Calculated properties

## orthorhombic ordered Mg₀.₂₅Cd₀.₅Hg₀.₂₅Se in Pmm2, neutral point defect Cd_Hg, 32-atom simulation cell
PBEsol results
theoretical widest gap near the Fermi level: 0.563 eV
theoretical gap between filled and empty levels: 0.563 eV

## Sn2TiO4 in P42/mbc, Te substituting for Sn, 1 in 8
PBE0-1/3 results
theoretical widest gap near the Fermi level: 2.051 eV
theoretical gap between filled and empty levels: 2.051 eV
experiment: Sn2TiO4 (P42/mbc): optical gap = 1.5 eV (roughly, the onset of the photovoltage, at an unstated temperature, by surface photovoltage spectroscopy, on a powder)

## orthorhombic CsLiFeS₂ in Cmme, point defect As_S, 1 of 12 replaced
r2SCAN+rVV10 results
theoretical widest gap near the Fermi level: 0.463 eV
theoretical gap between filled and empty levels: 0.156 eV

## Sb₂Te₅, neutral point defect V_Sb in a sheet, 35-atom simulation cell
HSE06 results
theoretical widest gap near the Fermi level: 1.018 eV
theoretical gap between filled and empty levels: 0.000 eV

## tetragonal ordered Ge₀.₅Si₀.₅O₂ in I4̄
r2SCAN+rVV10 results
theoretical widest gap near the Fermi level: 5.510 eV
theoretical gap between filled and empty levels: 5.510 eV

## monoclinic ordered MoSSe₀.₇₅Te₀.₂₅ in Cm, neutral point defect Te_Mo (site 1 of 4), 24-atom simulation cell
PBEsol0 results
remark: doubtful
theoretical widest gap near the Fermi level: 1.050 eV
theoretical gap between filled and empty levels: 1.050 eV

## triclinic Rb₂ZnP₂Se₆ in P1̄
HSE06 results
theoretical widest gap near the Fermi level: 2.728 eV
theoretical gap between filled and empty levels: 2.728 eV

## monoclinic wolframite scandium niobate
r2SCAN0 results
theoretical widest gap near the Fermi level: 6.312 eV
theoretical gap between filled and empty levels: 6.312 eV
experiment: band gap = 4.8 eV (monoclinic wolframite-type, powder, UV-vis diffuse reflectance)

## fergusonite yttrium tantalate in C2/c
DD-RSH-CAM results
theoretical widest gap near the Fermi level: 6.746 eV
theoretical gap between filled and empty levels: 6.746 eV
experiment: band gap = 5.0 eV (transmittance)

## monoclinic Sc₂Ga₃AlN₆ in P2/m
HSE06 results
theoretical widest gap near the Fermi level: 1.639 eV
theoretical gap between filled and empty levels: 1.639 eV

## monoclinic ordered Sc₀.₅Ga₀.₂₅Al₀.₂₅N in Cm, point defect Zn_Al, 1 of 4 replaced
PBEsol results
theoretical widest gap near the Fermi level: 1.930 eV
theoretical gap between filled and empty levels: 0.000 eV

## orthorhombic Mg₂PbSnSe₄ in Pmm2, neutral point defect V_Se (site 3 of 4), 32-atom simulation cell
PBEsol0 results
theoretical widest gap near the Fermi level: 0.954 eV
theoretical gap between filled and empty levels: 0.954 eV

## SnF3 in Fm-3m
r²SCAN results
theoretical widest gap near the Fermi level: 3.143 eV
theoretical gap between filled and empty levels: 3.143 eV

## monoclinic ordered Sn₀.₂₅Ge₀.₇₅Se₀.₈₇₅Te₀.₁₂₅ in Cm
HSE06 results
theoretical widest gap near the Fermi level: 1.013 eV
theoretical gap between filled and empty levels: 1.013 eV

## monoclinic MgMnBi₂S₄Cl₂ in C2/m, neutral point defect Hᵢ, 30-atom simulation cell
r2SCAN+rVV10 results
remark: not the ground state
theoretical widest gap near the Fermi level: 1.187 eV
theoretical gap between filled and empty levels: 1.187 eV

## orthorhombic Sc₂S₂Se in Immm, point defect P_Se, 1 of 7 replaced
PBEsol results
remark: doubtful
theoretical widest gap near the Fermi level: 0.615 eV

## rhombohedral MgNi₄O₈ in R3̄m, point defect N_O (3-fold site), doped with 3.12% nitrogen
HSE06 results
theoretical widest gap near the Fermi level: 1.511 eV
theoretical gap between filled and empty levels: 0.000 eV
net spin moment of the cell: 7 μB
largest spin moment on one atom: 1.600 μB

## tetragonal silver aluminum telluride in I4̄2d
r2SCANh results
theoretical widest gap near the Fermi level: 2.248 eV
theoretical gap between filled and empty levels: 2.248 eV
experiment: band gap = 2.3 eV

## Cd3Hg2ZnTe6 in Pm
HSE06 results
theoretical widest gap near the Fermi level: 0.917 eV
theoretical gap between filled and empty levels: 0.917 eV

## orthorhombic MgSiN2 in Pna21, Zn substituting for Si, 1 in 8
HSE06 results
theoretical widest gap near the Fermi level: 3.706 eV
theoretical gap between filled and empty levels: 0.984 eV
net spin moment of the cell: 2 μB
largest spin moment on one atom: 0.460 μB
experiment: undoped MgSiN2 (wurtzite-type superstructure, orthorhombic, Pna21): band gap = 5.6 eV (powder, X-ray absorption and emission spectroscopy)

## triclinic ordered In₀.₅Al₁.₅BAs₃ in P1, point defect Ga_Al (site 2 of 3), 1 of 6 replaced
GW (G0W0 from r2SCAN) results
theoretical widest gap near the Fermi level: 0.527 eV
theoretical gap between filled and empty levels: 0.527 eV

## rhombohedral Na₂CdSnBr₆ in R3, point defect Bi_Sn, 1 of 4 replaced
SG4 results
theoretical widest gap near the Fermi level: 1.694 eV
theoretical gap between filled and empty levels: 0.000 eV

## In5GaP4As2 in P3m1, neutral As-on-P antisite (site 1 of 4), 36-atom cell
r2SCAN0 results
theoretical widest gap near the Fermi level: 1.859 eV
theoretical gap between filled and empty levels: 1.859 eV

## Ba5Co5O14 in P-3m1, Hf substituting for Ba (6-fold site), 1 in 5
HISS results
theoretical widest gap near the Fermi level: 3.220 eV
theoretical gap between filled and empty levels: 3.220 eV
net spin moment of the cell: 9 μB
largest spin moment on one atom: 3.022 μB

## stannite Cu₂CdSiTe₄ in I4̄2m, point defect Cr_Cu, 1 of 8 replaced
HSE06 results
theoretical widest gap near the Fermi level: 0.846 eV
theoretical gap between filled and empty levels: 0.846 eV
net spin moment of the cell: 5 μB
largest spin moment on one atom: 4.195 μB

## rhombohedral Al4C3 in R-3m, Ge substituting for C (5-fold site), 1 in 27
DD-RSH-CAM results
theoretical widest gap near the Fermi level: 1.361 eV
theoretical gap between filled and empty levels: 1.361 eV
experiment: undoped Al4C3 (R-3m): band gap = 3.0 eV (approximate value)

## Sb4SeTe5 in Cm, neutral Te vacancy (site 1 of 5), 30-atom cell
HSE06+D3 results
theoretical widest gap near the Fermi level: 0.339 eV
theoretical gap between filled and empty levels: 0.339 eV

## triclinic AgTlSn₂Cl₆ in P1, neutral point defect V_Sn (6-fold site), 30-atom simulation cell
DSH results
theoretical widest gap near the Fermi level: 3.177 eV
theoretical gap between filled and empty levels: 3.177 eV

## NaTl3Cu4Te2O12 in C2/m, Pb substituting for Tl (site 2 of 2), 1 in 6
HSEsol results
remark: not the ground state
theoretical widest gap near the Fermi level: 2.401 eV
theoretical gap between filled and empty levels: 0.000 eV
net spin moment of the cell: 7 μB
largest spin moment on one atom: 0.688 μB

## monoclinic MgCd₄HgS₆ in Cm
LAK results
theoretical widest gap near the Fermi level: 1.830 eV
theoretical gap between filled and empty levels: 1.830 eV

## Rb2GeCl4Br2 in I4/mmm, neutral Ge vacancy, 36-atom cell
PBEsol results
theoretical widest gap near the Fermi level: 0.640 eV
theoretical gap between filled and empty levels: 0.640 eV

## cubic zinc oxide in F4̄3m, point defect H_O, 1 of 16 replaced
BLYP+D3 results
theoretical widest gap near the Fermi level: 1.481 eV
theoretical gap between filled and empty levels: 0.000 eV
experiment: undoped ZnO (zinc blende, F-43m): band gap = 3.27 eV